compound	space group	case	theory	remark	result	measured
lithium indium chloride (LiInCl2)	P4/mmm, #123	-	DFT-PBEsol	-	lowest optical phonon at the zone centre (negative if imaginary) -137.1 cm⁻¹	-
R8 Si	R-3	-1% biaxial strain in the (0001) plane	spline MEAM (force field)	doubtful: this method may have relaxed the cell to another structure than the given one; without LO-TO splitting	highest zone-center phonon 592 cm-1	unstrained Si (Fd-3m): highest zone-centre phonon = 523 cm⁻¹ (298 K, Raman scattering)
tungsten phosphide (WP2)	Cmc21, #36	-	DFT-PBE	-	lattice constant a 3.188 Å; lattice constant b 11.21 Å; lattice constant c 5.003 Å; density 9.128 g/cm³; mean distance to the nearest neighbour 2.278 Å; shortest distance from W to its first shell of neighbours 2.495 Å	a = 3.164, c = 4.98 Å (orthorhombic Cmc2_1, powder X-ray diffraction, on the paper's own axes), density = 9.17 g/cm³ (MoP2 type)
calcium magnesium antimonide (CaMg2Sb2)	P-3m1, #164	-	DFT-PBE	-	elastic constant C33 66.73 GPa; elastic constant C44 26.74 GPa; Poisson's ratio (Hill average) 0.233; longitudinal speed of sound in a polycrystal 4.413 km/s; transverse speed of sound in a polycrystal 2.603 km/s; elastic Debye temperature 279.9 K	longitudinal speed of sound = 4.33 km/s (polycrystal), transverse speed of sound = 2.716 km/s (polycrystal)
WMoO4	Cm	at 4.5 GPa	RPBE	-	calculated smallest direct gap 1.321 eV	-
lithium hafnium oxide (Li8HfO6)	R-3, #148	(0001) plane strained biaxially by +1%	GLLB-SC	-	electron effective mass 0.67 m_e	-
Pb2ZrTiO6	P4mm	+0.8% biaxial strain in the (001) plane	AM05	-	volume 13.5 Å³/atom	-
Mn2Co3NiO6	C2/m	-	PBE+U	-	largest spin moment on one atom 4.060 μB	-
ordered Cs0.5Rb0.5Br	R-3m, #166	-	HSE06@PBE	-	calculated band gap 5.30 eV	-
scandium lanthanum carbide (Sc3LaC)	Pm-3m, #221	-	rSCAN	-	volume 21.3 Å³/atom	-
GeSi5	Imm2	-	DFT-PBEsol	-	shear modulus (Hill average) 60.18 GPa; Young's modulus (Hill average) 147.5 GPa	-
GePtF6	R-3m, #166	-	DFT-PBEsol	-	formation energy -1.51 eV/atom	-